DFT results

## Au2HgSnTe4 in I-42m
optB88-vdW results
remark: without LO-TO splitting
highest-frequency Γ mode without LO–TO splitting: 165 cm^-1

## orthorhombic B4 P3 Sb1 in Amm2, +0.75% strain applied along the [001] axis
PBEsol results
theoretical direct gap Eg,dir: 0.522 eV

## triclinic Ca2 Cd1 Se4 Te2 Zn3 in P1
PBEsol results
static k value: 14.1

## Pb3GeS3Se in Pmmm
r2SCAN results
formation energy: -0.51 eV/atom

## CsCaCuSe2 in Cmme
PBEsol results
electron band mass: 0.64 mₑ

## orthorhombic Si6 V1 W1 Zr1 in Fmm2
PBEsol results
formation energy: -0.43 eV/atom

## CsLiTeBr5Cl in P1
LDA results
volume: 34.3 Å³/atom

## hexagonal B8 Hf1 V3 in P6/mmm
PBEsol results
lowest ω_opt(Γ) (< 0 if imaginary): 135.7 cm^-1
basal-plane ρe-ph at room temperature: 8.284 μΩ·cm
c-axis electron-phonon resistivity at room temperature: 17.31 μΩ·cm
λep: 0.276
electron mean free path at room temperature: 11.31 nm

## rhombohedral Ga1 P1 Te2 in R-3m
r2SCAN results
calculated density: 6.044 g/cm^3
mean nearest-neighbour distance: 2.882 Å
a-axis length: 4.092 Å
c-axis length: 20.23 Å
average of the 6 shortest interatomic distances from the P site: 2.862 Å

## monoclinic Ag2 Au1 F6 Na3 in C2/m, (001) in-plane biaxial strain of +1.6%
r2SCAN results
strain energy: 1.290 meV/atom
⟨σ∥⟩ (tension positive): 0.830 GPa

## orthorhombic Ge1 Pt3 Si2 in C222
HSE06 results
remark: doubtful
bulk elastic modulus: 168 GPa

## rhombohedral Cd1 Mg1 O2 in R3m
TASK results
electron band mass: 0.32 mₑ

## BaMgSn2Te4 in P2/m
PET-OMAD-S (machine-learned potential) results
bulk elastic modulus: 37 GPa

## hexagonal Ir2 Si3 in P63/mmc
HSE06 results
theoretical band-gap energy: 0.00 eV

## tetragonal O4 Ti1 Zr1 in I-4m2
r2SCAN results
lowest ω_opt(Γ) (< 0 if imaginary): -153.6 cm^-1
one-third of the trace of the high-frequency dielectric tensor: 5.080
long-wavelength refractive index n∞ averaged over polarisation directions: 2.254
ne − no: -0.129
experimental value: O4 Ti1 Zr1 (Pbcn): refractive index 2.2 (film, at 500 nm)

## tetragonal C1 Hf1 N1 Ti1 in P4mm
MACE-MPA-0 (machine-learned potential) results
lowest ω_opt(Γ) (< 0 if imaginary): 97.99 cm^-1

## BaCu2GeS4 in P3121
HSE06 results
theoretical direct gap Eg,dir: 2.415 eV
experimental value: band gap 2.49 eV (UV-vis diffuse reflectance)

## monoclinic As2 Ca1 in P21/m
HSE06 results
remark: doubtful: differences from other cells or methods may come from unequal k-meshes, smearings or other settings
lowest ω_opt(Γ) (< 0 if imaginary): 75.60 cm^-1

## tetragonal Al1 Zr1 in P4/mmm
PBEsol results
in-plane ρλ product: 8.168 10⁻¹⁶ Ω m²
ρλ along the c-axis: 12.92 10⁻¹⁶ Ω m²

## triclinic Ga3 I4 In1 Te4 in P1
rVV10 results
reciprocal of the direction-averaged inverse hole effective mass: 0.318 mₑ
Voigt–Reuss–Hill shear modulus: 8.34 GPa
aggregate Young's modulus Y (VRH): 21.68 GPa
maximum phonon frequency at Γ (simulation cell): 225.2 cm^-1
mixing energy relative to InTeI and GaTeI in the C2/m structure: 4.789 meV/atom
polycrystalline Poisson's ratio ν (Hill average): 0.300

## cubic Mo3 Pb1 in Pm-3n, at the lattice parameters of Mo3Sn
PBEsol results
lowest ω_opt(Γ) (< 0 if imaginary): 80.45 cm^-1

## orthorhombic Au2 Hg1 Te2 in Pmmn
PBEsol results
remark: doubtful
density of states within about 0.2 eV of the Fermi energy: 0.396 states/eV per atom

## monoclinic Pt1 Ta4 in C2/m
PBEsol results
density of states within about 0.4 eV of the Fermi energy: 0.840 states/eV per atom
Voigt–Reuss–Hill shear modulus: 77.71 GPa
aggregate Young's modulus Y (VRH): 209.2 GPa
maximum phonon frequency at Γ (simulation cell): 186.5 cm^-1
polycrystalline Poisson's ratio ν (Hill average): 0.346
longitudinal acoustic velocity (polycrystalline average): 4.284 km/s

## tetragonal Mg2 N2 Zn1 in I4/mmm, -1% strain applied along the [100] axis
PBE0-1/3 results
theoretical direct gap Eg,dir: 2.615 eV

## orthorhombic Ag1 In1 Se1 Te1 in I212121
HSE06 results
volume: 31.2 Å³/atom

## chalcopyrite ZnSiSb2, under biaxial strain of +1% in the (100) plane, other dimensions fixed
SevenNet-0+D3(BJ) (machine-learned potential) results
remark: without LO-TO splitting
highest-frequency Γ mode without LO–TO splitting: 312 cm^-1

## CuAg2In in I4/mmm
r2SCAN results
volume: 16.9 Å³/atom

## hexagonal Mg2 Ti1 in P6/mmm
MACE-MPA-0 (machine-learned potential) results
formation energy: 0.22 eV/atom

## rhombohedral KNbO3 in R3m, +2.4% biaxial strain in the (11-20) plane, other dimensions held
MS0 results
strain energy: 10.03 meV/atom
⟨σ∥⟩ (tension positive): 5.109 GPa

## trigonal H6 Ir1 Pb1 Rb1 in P3m1, at the lattice parameters of KPbIrH6
SCAN results
theoretical band-gap energy: 2.32 eV

## tetragonal Ba1 Se2 in I4/mcm, at the lattice parameters of CaSe2
r2SCAN results
mean nearest-neighbour distance: 2.573 Å
average of the 8 shortest interatomic distances from the Ba site: 3.095 Å

## orthorhombic Al4 P3 Sb1 in Amm2, +2% strain applied along the [100] axis
PBEsol results
strain energy: 2.917 meV/atom
axial stress under uniaxial loading (tensile positive): 2.080 GPa